At the r2SCAN level, α-GaPO4 in P3121 shows a magnetic moment of 0.00 Bohr magnetons per atom. According to r2SCAN, HfZr2O in Pnna has a r.m.s. velocity on the Fermi surface of 3.68 10⁵ m/s, an ω$_{p}$ (E ∥ a) of 1.46 eV, a plasma frequency for light polarized along b of 4.29 eV and an ω$_{p}$,c of 2.01 eV. At the r2SCAN+U level, V$_{2}$Zn$_{3}$O$_{8}$ in No. 12 shows a bulk modulus of 141 GPa. Experimentally, V2Zn3O8 (orthorhombic ambient phase, Cmce) has a bulk modulus of 120 GPa (300 K, high-pressure synchrotron powder XRD). At the r2SCAN+rVV10 with independent particles and HSE06's gap, at long wavelengths level, AlZn$_{2}$CuS$_{4}$ in No. 82 shows a zero-frequency birefringence at the independent-particle level of 0.010 and a long-wavelength refractive index (IPA) of 2.33.